DFT results

DFT-HSE06 run on CuYSe2 (space group P2/m, No. 10) finished: computed band gap = 1.75 eV
HSEsol run on ferroelectric alpha-K2ZnBr4 (space group P21) finished: computed band gap = 4.94 eV
DFT-r2SCAN run on Au2ReNb2 (space group I4/mmm, No. 139) finished: computed band gap = 0.00 eV
DFT-PBE run on IrLaBN (space group P4/nmm, No. 129) finished: computed band gap = 0.00 eV
r2SCANh run on Li5NCl2 (space group R-3m, No. 166) finished: computed band gap = 3.17 eV
DFT-HSE06 run on Rb2PdI5Br (space group I4mm) finished: computed band gap = 0.33 eV
DFT-HSE06 run on LiNaF2 (space group P-3m1, No. 164) finished: computed band gap = 9.47 eV
r2SCAN+rVV10 run on mercuric oxide (HgO) (space group R-3, No. 148) finished: computed band gap = 1.72 eV; vs measured: HgO (montroydite, Pnma): band gap 1.9 eV
DFT-r2SCAN run on Sn4Ru7Ti4 (space group P-43m, No. 215) finished: computed band gap = 0.00 eV
DFT-HSE06 run on germylrubidium (RbGeH3) (space group P21/m, No. 11) finished: computed band gap = 3.17 eV
r2SCAN+U+rVV10 run on AgMnCl4 (space group P21/c) finished: computed band gap = 0.00 eV
r2SCAN+D4 run on C3H3S2I (space group Fmm2, No. 42) finished: computed band gap = 1.31 eV
DFT-PBEsol run on AgCs2F6 (space group Cmcm, No. 63) finished: computed band gap = 0.36 eV
DFT-PBE run on LuRbBr4 (space group Cmc21, No. 36) finished: computed band gap = 3.99 eV
GW (G0W0 from r2SCAN) run on orthorhombic cesium lead chloride (space group Pnma, No. 62), start: r²SCAN finished: computed band gap = 4.34 eV
DFT-HSE06 run on RaB2O3F2 (space group P321, No. 150) finished: computed band gap = 8.24 eV
DFT-HSE06 run on TaNbB2O8 (space group I-4m2) finished: computed band gap = 4.56 eV
DFT-r2SCAN run on ilmenite-type magnesium metagermanate finished: computed band gap = 4.86 eV; vs measured: MgGeO3 (Pbca): optical gap 5.68 eV (polycrystal, 295 K, diffuse reflectance)
DFT-HSE06 run on AuRbS2 (space group P4/mbm, No. 127) finished: computed band gap = 2.14 eV
DFT-PBE run on HoPt2Si (space group Pnma) (remark: 4f levels left out) finished: computed band gap = 0.00 eV
DFT-r2SCAN run on TlCsF3 (space group Fm-3m, No. 225) finished: computed band gap = 2.59 eV
DFT-HSE06 run on RhSr2SbO6 (space group P21/c, No. 14) finished: computed band gap = 2.06 eV
r2SCAN+U run on VTiCs2F6 (space group C2/m, No. 12) finished: computed band gap = 2.16 eV
DFT-PBE run on MgY2Ge2 (space group P4/mbm, No. 127) finished: computed band gap = 0.00 eV